{"formula": "orthorhombic intermetallic ScNi₆Zn₆(0 1 0) surface", "sg": "Immm, orthorhombic", "xc": "RPBE", "RPBE adsorption energy of H [eV]": -0.54, "RPBE adsorption energy of S [eV]": -1.68, "difference in energy of adsorption (H minus S) at the GGA-RPBE level [eV]": 1.14}
{"formula": "monoclinic Bi₂In₄Se₉ (bismuth indium selenide)", "sg": "P2₁/m, monoclinic", "xc": "r2SCAN+rVV10", "modulus of rigidity (G) [GPa]": 17, "Young's modulus (Y) [GPa]": 42}
{"formula": "rhombohedral LaZrN₂ (lanthanum zirconium nitride)", "sg": "R3̄m, rhombohedral", "case": "(101̄4) slab", "xc": "r2SCAN meta-GGA", "ΔE_O* (r2SCAN) [eV]": -1.508}
{"formula": "rhombohedral YAg₃Te₃ (yttrium silver telluride)", "sg": "R3̄, rhombohedral", "xc": "r2SCAN+rVV10", "effective hole mass m_h* along the direction of largest mass [m_0]": 0.68, "energy separation to the next band at the valence band maximum [eV]": 0.00, "closest approach in energy of the top valence band to the next lower band around the VBM [eV]": 0.00, "energy separation between the VBM and the opposite-spin valence band edge [eV]": 0.00}
{"formula": "orthorhombic MgZr₂O₅ (magnesium zirconium oxide)", "sg": "Cmcm, orthorhombic", "case": "neutral oxygen vacancy, O-rich", "xc": "r2SCAN meta-GGA", "formation enthalpy [eV]": 6.72}
{"formula": "rhombohedral ordered Zr₀.₈₇₅Ti₀.₁₂₅OSe", "sg": "R3, rhombohedral", "xc": "r2SCANh", "average volume per atom [Å3/atom]": 16.2}
{"formula": "SrAg2Sn2", "sg": "I4/mmm", "xc": "r2SCAN meta-GGA", "magnetic moment [Bohr magnetons per atom]": 0.00}
{"formula": "tetragonal LiNiSbO₄", "sg": "P4₁22, tetragonal", "xc": "HSE06 hybrid DFT", "magnetic moment [Bohr magnetons per atom]": 0.00}
{"formula": "rhombohedral Sr₂IrZnH (strontium iridium zinc hydride)", "sg": "R3m, rhombohedral", "xc": "rev-vdW-DF2", "magnetic moment [Bohr magnetons per atom]": 0.00}
{"formula": "cubic intermetallic Hf₃TaRu₄", "sg": "Im3̄m, cubic", "xc": "r2SCAN meta-GGA", "average volume per atom [Å3/atom]": 16.5}
{"formula": "orthorhombic KSCN (potassium thiocyanate)", "sg": "Pbcm, orthorhombic", "xc": "HSE06 hybrid DFT", "calculated lowest direct bandgap [eV]": 5.35}
{"formula": "orthorhombic ordered CdSe₀.₇₅S₀.₂₅", "sg": "Pmn2₁, orthorhombic", "case": "zinc interstitial", "xc": "r2SCAN, against HSE06's band edges", "ionisation energy of the defect's deepest level with respect to the closer band edge [eV]": 0.24}
{"formula": "lacunar spinel GaMo₄S₈", "sg": "F4̄3m, cubic", "xc": "r2SCAN meta-GGA", "E_form [eV/atom]": -0.93}
{"formula": "NaCaAs", "sg": "P4/nmm", "case": "(101) surface", "xc": "r2SCAN+rVV10", "ionization energy [eV]": 3.54}
{"formula": "wurtzite boron phosphide", "case": "face: (1 1 0)", "xc": "a search for surface states (r2SCAN)", "calculated total extent of surface states into the band gap [eV]": 0.57, "calculated in-gap extent of occupied surface states above the bulk VBM [eV]": 0.00, "calculated extent of unoccupied surface states into the band gap [eV]": 0.57}
{"formula": "tetragonal TiZn₂Ge (titanium zinc germanide)", "sg": "P4/mmm, tetragonal", "case": "(2 2 1) slab", "xc": "DFT (PBEsol)", "E_surf [J/m^2]": 1.35}
{"formula": "MnGa4O8", "sg": "C2/m", "xc": "r2SCAN meta-GGA", "remark": "the magnetic order is undecided", "magnetic moment [Bohr magnetons per atom]": 0.23}
{"formula": "trigonal Pt₂InSe₃ (platinum indium selenide)", "sg": "P3̄m1, trigonal", "xc": "r2SCAN+rVV10", "average volume per atom [Å3/atom]": 21.1}
{"formula": "rhombohedral ordered In₁.₅Ga₀.₅O₃", "sg": "R3̄, rhombohedral", "case": "carbon interstitial", "xc": "a hydrogen-like model (on r2SCAN's band mass)", "remark": "a hydrogen-like estimate", "donor level below the CBM [eV]": 0.02}
{"formula": "tetragonal Cu₂BeSnSe₄ (copper beryllium tin selenide)", "sg": "I4̄, tetragonal", "case": "nickel interstitial", "xc": "the study of a defect (r2SCAN, against HSE06's band edges)", "E_form (mid-gap Fermi level, growth conditions favoring the defect) [eV]": 1.59, "interstitial formation energy at mid-gap (elemental reference) [eV]": 1.41}
{"formula": "orthorhombic Zr₄N (zirconium nitride)", "sg": "Cmce, orthorhombic", "case": "dilute W solute", "xc": "r2SCAN meta-GGA", "solution enthalpy ΔH_sol of tungsten [eV]": 1.47, "W solution enthalpy at saturation [eV]": 1.67, "relaxation volume of the W solute [Å³]": -8.3}
{"formula": "hexagonal KZnP (potassium zinc phosphide)", "sg": "P6₃/mmc, hexagonal", "case": "(0001) slab", "xc": "r2SCAN+rVV10", "E_surf [J/m^2]": 0.62}
{"formula": "inverse perovskite Ti₃AlN", "xc": "r2SCAN meta-GGA", "average volume per atom [Å3/atom]": 13.9}
{"formula": "monoclinic CuTaO₃ (copper tantalum oxide)", "sg": "C2/m, monoclinic", "xc": "r2SCAN+U", "calculated energy band gap [eV]": 2.32, "observed": "CuTaO3 (R-3c): band gap 2.23 eV (powder, diffuse reflectance)"}